First-principles data

[r2SCAN meta-GGA] Ta₃VC₄ in Pm-3m, no. 221, +1.6% strain along the [001] axis, no transverse cell relaxation: D(E) averaged from about 0.2 eV below to about 0.2 eV above E_F = 0.447 states/eV per atom, E_strain = 4.816 meV/atom, uniaxial stress (tension positive) = 9.218 GPa
[r2SCAN+SOC] BaTiP₂ in R-3m, no. 166: formation energy = -1.1 eV atom⁻¹
[DD-PBE0] Mg₂SnSe₄ in I-42m, no. 121: calculated direct gap E_g,dir = 2.925 eV
[r2SCAN meta-GGA] In₅GaP₃Sb₃ in P3m1, no. 156: length of lattice vector a = 4.352 Å, c-axis lattice parameter = 21.42 Å, density = 5.207 g cm⁻³, mean nearest-neighbor separation = 2.583 Å, shortest Ga nearest-neighbour distance = 2.366 Å, longest center-to-vertex distance in the Ga coordination polyhedron = 2.665 Å
[r2SCAN+rVV10] Zn2HgSe3 in P1: formation energy = -0.5 eV atom⁻¹
[HSE06 hybrid DFT] Sc₄SiGeTe₂ in P2/m, no. 10: calculated VBM–CBM gap = 0.0 eV
[r2SCAN meta-GGA] ZrTiO₄ in P2/c, no. 13, biaxially strained by -3% in the (010) plane (remark: doubtful): E_strain = 29.14 meV/atom
[HSE06 hybrid DFT] Mn₂Pd₄InP in R-3m, no. 166: calculated VBM–CBM gap = 0.0 eV
[WC] MgHg₃S₂Se₂ in Fmm2, no. 42, at the lattice parameters of MgCd₃S₂Se₂ (remark: doubtful: the gap is so narrow that the bands may be crossed or inverted): calculated VBM–CBM gap = 0.1 eV
[DFT-LDA] C₈H₂₆Al₂N₄ in P-1, no. 2, under an applied pressure of 6 GPa: calculated VBM–CBM gap = 3.6 eV
[HSE06 hybrid DFT] Zr₃TiO₈ in P-43m, no. 215, under an applied pressure of 5 GPa: mean atomic volume = 11 Å3/atom
[r2SCAN meta-GGA] Cs₂SiF₆ in Fm-3m, no. 225: mean atomic volume = 19 Å3/atom [measured: volume 19.52 Å³/atom (diffraction)]